When the Cd_Si defect in beta-YDS (substitution level 1/6) is calculated with r²SCAN, the total spin magnetic moment of the cell is 2 μ_B and the largest on-site spin moment is 0.745 μ_B.
When the V_Fe[0] defect in Fe4Pt4Ni5 (No. 2) (cell size N_atoms = 26) is calculated with GGA-PBEsol (remark: doubtful: it relaxed to a cell whose proportions differ from the given one's by over 8%), the electronic density of states near the Fermi level (within about 0.4 eV) is 0.929 states/eV per atom, the DOS spin polarization near E_F is -42.87 %, the total spin magnetic moment of the cell is 29.86 μ_B and the largest on-site spin moment is 2.979 μ_B.
We ran SevenNet-l3i5 (machine-learned potential) on the V_O[0] defect (site 1 of 2) in titanium orthosilicate (No. 186) (pure-element reservoirs, 36-atom supercell) and found that its formation energy is 5.59 eV.
When Sn3Ge5S2Se4Te2 (No. 107) is calculated with GGA-PBEsol, the E_form is -0.26 eV per atom.
When an ultrathin sheet of HfTi2Te6 is calculated with WC (remark: doubtful), the largest on-site spin moment is 0.034 μ_B.
We ran HSE12s on an ultrathin sheet of ZrSnSe4 (No. 36) (2-layer stack) and found that its computed E_g is 1.24 eV.
We ran GGA-PBEsol on the (11-20) palladium metaarsenate surface (No. 162) (7.3 Å thick film) and found that its VBM depth below vacuum is 6.53 eV.
When the (100) Cd5S2Se3 surface (No. 44) (4.2 Å thick film) is calculated with r²SCAN, the electron affinity (EA) is 3.71 eV.
We ran HSE on Mn substituting for Mg in MgCu2Zn4 (I4/mmm) (1 in 4) (remark: doubtful: it includes the strain energy of another functional's geometry) and found that its substitution energy E_sub is 0.16 eV.
When the (100) surface of Na4InBr5 (I4/m) (9.6 Å film) is calculated with GGA-PBEsol, the electron affinity (EA) is 1.99 eV.
We ran GGA-PBEsol on the (101) Tb2BiO2 surface (No. 139) (7.4 Å thick film) and found that its γ_surf is 0.95 J/m².
We ran HSE on the (100) Ca2Ir2In surface (No. 127) (10.3 Å thick film) and found that its computed E_g is 0.00 eV.
When the (010) Sr2N2Cl surface (No. 15) (6.1 Å thick film) is calculated with DFT-LDA, the work function Φ is 1.43 eV.
When Cu3AsS4 (No. 31) is calculated with SOGGA, the electronic density of states near the Fermi level (within about 0.4 eV) is 0.200 states/eV per atom.
We ran r²SCAN on rock-salt lanthanum nitride (No. 225) and found that its computed E_g is 0.20 eV.
When the (101) Ti2Ag surface (No. 139) (14.1 Å thick film) is calculated with DFT-LDA (remark: doubtful: it includes the strain energy of another functional's geometry), the γ_surf is 2.31 J/m².
When YSeO3F (P21/c) is calculated with HSE, the lattice parameter a is 6.584 Å, the lattice parameter b is 6.960 Å, the unit cell dimension c is 7.223 Å, the crystal density is 4.766 g/cm^3, the mean nearest-neighbour distance is 1.861 Å and the lattice parameter β (conventional cell) is 98.54 deg. Experiment gives YSeO3F (P21/c) a = 6.577, b = 6.897, c = 7.173 Å (on the paper's own axes).
When hexagonal InGaO3 (No. 194) is calculated with r²SCAN, the volume per atom is 11.5 Å3/atom. In the lab, InGaO3 (P63/mmc) shows a volume of 11.42 Å³/atom (diffraction).
We ran r²SCAN on Pt4Ag2SeS5 (No. 8) and found that its mean Se–neighbor distance (3 nearest neighbors) is 2.474 Å and its mean S–neighbor distance (3 nearest neighbors) is 2.366 Å.
We ran GGA-PBEsol on LaPdAuAg (No. 160) and found that its lowest optical phonon frequency at Γ (imaginary shown as negative) is 55.32 cm^-1.
When BeHg4Se3S2 (No. 44) is calculated with r²SCAN, the lattice parameter a is 4.100 Å, the lattice parameter b is 4.054 Å, the unit cell dimension c is 30.53 Å, the crystal density is 7.281 g/cm^3, the mean nearest-neighbour distance is 2.513 Å and the mean S–neighbor distance (4 nearest neighbors) is 2.487 Å.
When the (10-10) CrIr5 surface (No. 189) (8.1 Å thick film) is calculated with HSE, the electronic density of states near the Fermi level (within about 0.2 eV) is 0.503 states/eV per atom, the DOS spin polarization near E_F is 32.90 % and the largest on-site spin moment is 3.006 μ_B.
We ran HSE on Co8MnAl3Ga4 (No. 221) and found that its computed E_g is 0.00 eV.
When the Se_C defect in cubic titanium monocarbide (substitution level 1/27) is calculated with r²SCAN, the lattice parameter a is 4.364 Å, the average bond length at the dopant site (6 nearest neighbors) is 2.369 Å and the lattice volume change on a per-atom basis is 2.512 %.
We ran PET-OMat-S (machine-learned potential) on the Mg_Al[0] defect (site 1 of 2) in MgHf12Al3 (No. 123) (pure-element reservoirs, 32-atom supercell) and found that its formation energy is 1.24 eV.
We ran r²SCAN on Br substituting for S in Cs2TaSI5 (I4mm) (1 in 4) and found that its total spin magnetic moment of the cell is 1 μ_B and its largest on-site spin moment is 0.708 μ_B.
When the (100) BaAg2GaGe surface (No. 129) (6.8 Å thick film) is calculated with r²SCAN+SOC, the work function Φ is 3.29 eV.
We ran GGA-PBEsol on the H_i[0] defect in trigonal barium disilicide (No. 164) (27-site supercell, μ_Ba at the Ba-rich limit) and found that its formation energy is -0.15 eV.
We ran HSE on Sb substituting for Ge in GeS2 (I-42d) (1 in 16) and found that its total spin magnetic moment of the cell is 1 μ_B and its largest on-site spin moment is 0.139 μ_B.
We ran MS-PBEl on the (001) Ti6Ru5Ir surface (No. 71) (6.5 Å thick film) and found that its work function Φ is 4.48 eV.
When the Fe_Ni defect in Ni4AgIn (No. 216) (substitution level 1/16) is calculated with BEEF-vdW, the electronic density of states near the Fermi level (within about 0.4 eV) is 0.973 states/eV per atom, the DOS spin polarization near E_F is -6.77 %, the total spin magnetic moment of the cell is 3.568 μ_B and the largest on-site spin moment is 2.606 μ_B.
We ran r²SCAN on the (10-10) Sc3RhCu2 surface (No. 164) (11.8 Å thick film) and found that its mean nearest-neighbour distance is 2.686 Å, its film thickness (nucleus to nucleus) is 10.52 Å and its minimum atomic pair distance r_min is 2.551 Å.